## Co1 Mn1 P2 Sr1 (space group #119)
r²SCAN results
calculated bandgap: 0.00 eV

## Au1 Ti1 Zr1 (space group #74)
LDA results
remark: doubtful: it includes the strain energy of another functional's geometry
enthalpy of formation: -0.36 eV atom⁻¹

## Nd1 Ni1 Si3 (space group #107)
PBEsol+U results
mean atomic volume: 16.1 Å³/atom

## As1 Ni1 Ta1 (space group #189)
MACE-MPA-0 (machine-learned potential) results
compression modulus: 199 GPa

## CrB-type YGe (space group Cmcm), -3.6% uniaxial strain along [100]
optB88-vdW results
DOS within ~0.2 eV of EF: 0.571 states/eV per atom
mean Fermi speed: 4.218 10⁵ m/s
uniaxial tensile stress (negative in compression): -3.555 GPa

## Co4 Nb1 Sc1 (space group #216), biaxially strained by -1% in the (110) plane
GGA-PBEsol results
remark: without LO-TO splitting
highest-frequency Γ mode without LO–TO splitting: 363 1/cm

## europium dicarbide (space group #139), biaxially strained by +3% in the (001) plane
HSE12 results
mean atomic volume: 19.6 Å³/atom
lab value: unstrained EuC2 (C2/c): volume 18.70 Å³/atom (298 K, diffraction)

## Br4 K2 Rb1 Tl1 (space group #10), biaxially strained by +3.6% in the (001) plane
GGA-PBEsol results
energy difference ΔE with respect to the unstrained lattice: 5.110 meV atom⁻¹
mean biaxial stress (tension positive): 0.611 GPa

## Ba1 Ga1 Ge1 Zn2 (space group #119)
PET-MAD-S 1.6 (machine-learned potential) results
enthalpy of formation: -0.39 eV atom⁻¹

## Cd2HgZn3Se6 (space group P3m1), on the lattice of Cd2HgZn3S6
ωB97X results
calculated bandgap: 6.02 eV

## Ge1 N1 Ti2 (space group #194)
r²SCAN results
frequency of the lowest Γ-point optical mode (negative values denote imaginary frequencies): 97.71 1/cm

## Pb4STe3 (space group R-3m)
GGA-PBEsol results
enthalpy of formation: -0.41 eV atom⁻¹

## Co2 P2 S1 Se1 (space group #4)
HSE results
remark: doubtful: it includes the strain energy of another functional's geometry
mixing enthalpy with respect to P213 CoPS and P213 CoPSe: 14.59 meV atom⁻¹

## LuTi2InC (space group P4/mmm)
SCAN results
remark: doubtful: it includes the strain energy of another functional's geometry
enthalpy of formation: -0.63 eV atom⁻¹

## InGa2N2As (space group Imm2), +1.5% biaxial strain in the (001) plane
LDA results
mean atomic volume: 15.8 Å³/atom

## Ti2Si3C5 (space group P3m1)
GGA-PBEsol results
mean atomic volume: 11.3 Å³/atom

## Ca2 Cu1 In1 (space group #123)
LDA results
remark: doubtful: it includes the strain energy of another functional's geometry
enthalpy of formation: -0.26 eV atom⁻¹

## Al1 Ge1 W4 (space group #97), lattice parameters set to Ta4AlGe values
PET-OMAD-S (machine-learned potential) results
frequency of the lowest Γ-point optical mode (negative values denote imaginary frequencies): 87.82 1/cm

## ordered MgS0.5Te0.5 (space group #122)
GGA-PBEsol results
mean atomic volume: 27.4 Å³/atom

## rubidium bisulfide (space group #11), biaxially strained by -0.75% in the (010) plane
HSE results
calculated bandgap: 4.26 eV

## Co1 Rh1 Si4 (space group #123)
r²SCAN results
DOS within ~0.4 eV of EF: 0.246 states/eV per atom
G_VRH: 64.05 GPa
Hill Young's modulus EH: 172.8 GPa
maximum zone-centre vibrational frequency of the computational cell: 446.4 1/cm
Poisson's ratio (Voigt–Reuss–Hill average): 0.349
longitudinal wave speed cL in a polycrystal: 7.038 km s⁻¹

## Ni1 Si4 Ti1 (space group #123), under biaxial strain of +1.6% in the (100) plane, other dimensions fixed
GGA-PBEsol results
DOS within ~0.2 eV of EF: 0.369 states/eV per atom
direction-averaged ωp: 4.045 eV
ρ0λ averaged over transport directions: 15.87 10⁻¹⁶ Ω m²
energy difference ΔE with respect to the unstrained lattice: 7.960 meV atom⁻¹
mean biaxial stress (tension positive): 5.350 GPa

## Rh2 Ta1 Zr1 (space group #123)
rev-vdW-DF2 results
frequency of the lowest Γ-point optical mode (negative values denote imaginary frequencies): 97.09 1/cm

## Ge2SiC (space group Pmm2), +1.5% biaxial strain in the (001) plane
PET-MAD-S 1.6 (machine-learned potential) results
remark: doubtful: it relaxed to a cell whose proportions differ from the given one's by over 8%
energy difference ΔE with respect to the unstrained lattice: 4.127 meV atom⁻¹
mean biaxial stress (tension positive): 2.740 GPa

## Au1 Bi1 (space group #63)
GGA-PBEsol results
mean atomic volume: 25.4 Å³/atom

## In2 O6 Ti1 Zn1 (space group #146)
r²SCAN results
a-axis lattice constant: 5.313 Å
unit-cell edge length c: 14.19 Å
theoretical density: 6.302 g/cm³
average nearest-neighbour interatomic distance: 1.968 Å
In–neighbour distance averaged over the 6 closest atoms: 2.178 Å

## C1 Cu1 N1 O1 (space group #186)
M08-HX results
calculated smallest direct gap: 6.485 eV

## B-type yttrium sesquioxide
LDA results
calculated bandgap: 3.91 eV
lab value: Y2O3 (Ia-3): band gap 5.6 eV (approximate)

## Al4 Ti5 Zn1 (space group #123)
GGA-PBEsol results
remark: without LO-TO splitting
highest-frequency Γ mode without LO–TO splitting: 315 1/cm

## Ba1 Bi1 P1 Zn2 (space group #22)
r²SCAN results
theoretical density: 6.886 g/cm³
average nearest-neighbour interatomic distance: 2.814 Å
Bi–neighbour distance averaged over the 4 closest atoms: 2.788 Å
P–neighbour distance averaged over the 4 closest atoms: 2.788 Å

## CoAl (space group P213)
GGA-PBEsol results
calculated bandgap: 0.00 eV
lab value: CoAl (Pm-3m): band gap 0 eV (metallic, no gap)

## Al2 As5 Ga2 In1 (space group #119)
PET-OMAD-S (machine-learned potential) results
mean atomic volume: 23.8 Å³/atom